Cd4MgSSe4 (space group Imm2, no. 44), As dopant on a Se site (site 2 of 4), dopant: As, 12.5% / DFT (PBEsol) / lattice constant a: 4.190 Å / lattice constant b: 4.194 Å / lattice constant c: 30.68 Å / mean distance from the doped site to its 4 nearest neighbours: 2.595 Å / change in volume per atom: -0.263 %
AgCl6LiTc (space group R3, no. 146) / DFT (PBEsol) / lattice constant a: 6.217 Å / lattice constant c: 17.27 Å
ordered Hf0.5Ti0.5O2 (space group Pmma, no. 51), Pd dopant on a Ti site, dopant: Pd, 12.5% / DFT (PBEsol) / lattice constant a: 3.891 Å / lattice constant b: 3.884 Å / lattice constant c: 10.00 Å / mean distance from the doped site to its 6 nearest neighbours: 1.999 Å / change in volume per atom: 0.287 %
HfPtS4 (space group P2/m, no. 10) / PBE+D3(BJ) / lattice constant a: 5.634 Å / lattice constant b: 3.590 Å / lattice constant c: 5.862 Å / density: 7.035 g/cm³ / mean distance to the nearest neighbour: 2.441 Å / β of the conventional cell: 92.31 °
ordered ZrSe0.5Te1.5 (space group P3m1, no. 156), Nb dopant on a Zr site (next to 6 Te), dopant: Nb, 25% / PBE+D3(BJ) / lattice constant a: 3.760 Å / lattice constant c: 13.27 Å / mean distance from the doped site to its 6 nearest neighbours: 2.810 Å / change in volume per atom: -3.669 %
indium mononitride (InN), C dopant on a N site, dopant: C, 5.56% / DFT (r2SCAN) / lattice constant a: 3.550 Å / lattice constant c: 5.758 Å / mean distance from the doped site to its 4 nearest neighbours: 2.178 Å / change in volume per atom: 0.479 %
Ir2ZnB2 (space group I4/mmm) / DFT (PBEsol) / lattice constant a: 2.955 Å / lattice constant c: 12.62 Å; vs measured: a = 2.963, c = 12.621 Å (diffraction)
disodium selenate (Na2SeO4) (space group Fddd, no. 70) / DFT (r2SCAN) / lattice constant a: 6.090 Å / lattice constant b: 10.09 Å / lattice constant c: 12.55 Å / density: 3.256 g/cm³ / mean distance to the nearest neighbour: 1.841 Å / mean distance from Se to its 4 nearest neighbours: 1.648 Å; vs measured: a = 6.099, b = 10.163, c = 12.59 Å (diffraction, on the paper's own axes), density 3.213 g/cm³ (orthorhombic, 290.55 K)
NiPdSi2 (space group Pmc21, no. 26) / DFT (PBE) / lattice constant a: 3.399 Å / lattice constant b: 5.928 Å / lattice constant c: 5.409 Å / density: 6.742 g/cm³ / mean distance to the nearest neighbour: 2.348 Å / shortest distance between two atoms: 2.325 Å
alpha-stannous sulfide, Ga dopant on a Sn site, dopant: Ga, 25% / rev-vdW-DF2 / lattice constant a: 10.59 Å / lattice constant b: 3.761 Å / lattice constant c: 4.788 Å / mean distance from the doped site to its 3 nearest neighbours: 2.432 Å / change in volume per atom: -3.423 %
PdPtTe4 (space group C2/m, no. 12) / DFT (PBEsol) / lattice constant a: 12.37 Å / lattice constant b: 4.038 Å / lattice constant c: 7.000 Å / density: 9.339 g/cm³ / mean distance to the nearest neighbour: 2.692 Å / β of the conventional cell: 124.4 °
S7SeSn2Zr2 (space group P3m1, no. 156), Sb dopant on a Sn site (site 1 of 2), dopant: Sb, 25% / PBE+D3(BJ) / lattice constant a: 3.666 Å / lattice constant c: 23.37 Å / mean distance from the doped site to its 6 nearest neighbours: 2.624 Å / change in volume per atom: 0.420 %
AlGaInO6Sc (space group R3, no. 146) / DFT (PBEsol) / lattice constant a: 5.127 Å / lattice constant c: 13.95 Å
ZrPtS2Se2 (space group P3m1), V substituting for Zr, 1 in 4 / rev-vdW-DF2 / lattice constant a: 3.642 Å / lattice constant c: 11.00 Å / mean distance from the doped site to its 6 nearest neighbours: 2.504 Å / change in volume per atom: -3.218 %
AlGaInN3 (space group P3m1, no. 156), Pb dopant on a Ga site, 1/4 substitution / DFT (PBEsol) / lattice constant a: 3.314 Å / lattice constant c: 8.180 Å / mean distance from the doped site to its 4 nearest neighbours: 2.225 Å / change in volume per atom: 4.713 %
AgGaSeTe (space group P3m1) / DFT (PBEsol) / lattice constant a: 3.839 Å / lattice constant c: 6.868 Å / density: 7.277 g/cm³ / mean distance to the nearest neighbour: 2.753 Å / shortest distance between two atoms: 2.670 Å
MgHg4Te5 (space group F222), Al substituting for Hg (site 1 of 2), 1 in 12 / DFT (PBEsol) / lattice constant a: 6.509 Å / lattice constant b: 6.509 Å / lattice constant c: 32.27 Å / mean distance from the doped site to its 4 nearest neighbours: 2.654 Å / change in volume per atom: -0.234 %
Ba2HfO6Zr (space group P4/mmm, no. 123), In dopant on a Hf site, 1/4 substitution / DFT (PBE) / lattice constant a: 4.233 Å / lattice constant c: 8.467 Å / mean distance from the doped site to its 6 nearest neighbours: 2.184 Å / change in volume per atom: 1.051 %
SnSb2Te4, sheet / DFT (LDA) / lattice constant a: 4.264 Å / height between the outermost atoms: 10.95 Å
moly disilicide (MoSi2) (space group Fmmm, no. 69), at a (110) biaxial strain of +0.75% / DFT (PBE) / lattice constant a: 4.536 Å / lattice constant b: 4.582 Å / lattice constant c: 7.928 Å
CHfN3Zr3 (space group P3m1, no. 156) / DFT (r2SCAN) / lattice constant a: 3.196 Å / lattice constant c: 11.02 Å
AsCdPd5 (space group P4/mmm, no. 123), Zn dopant on a Pd site (12-fold site), dopant: Zn, 20% / DFT (r2SCAN) / lattice constant a: 4.056 Å / lattice constant c: 6.877 Å / mean distance from the doped site to its 12 nearest neighbours: 2.826 Å / change in volume per atom: -0.290 %
S5SeZn6 (space group P3m1, no. 156), As dopant on a S site (site 1 of 5), dopant: As, 6.67% / DFT (r2SCAN) / lattice constant a: 3.835 Å / lattice constant c: 19.05 Å / mean distance from the doped site to its 4 nearest neighbours: 2.388 Å / change in volume per atom: 0.697 %
elpasolite Cs2F6InNa, Li dopant on a Na site, 1/4 substitution / DFT (PBE) / lattice constant a: 9.058 Å / mean distance from the doped site to its 6 nearest neighbours: 2.460 Å / change in volume per atom: -0.171 %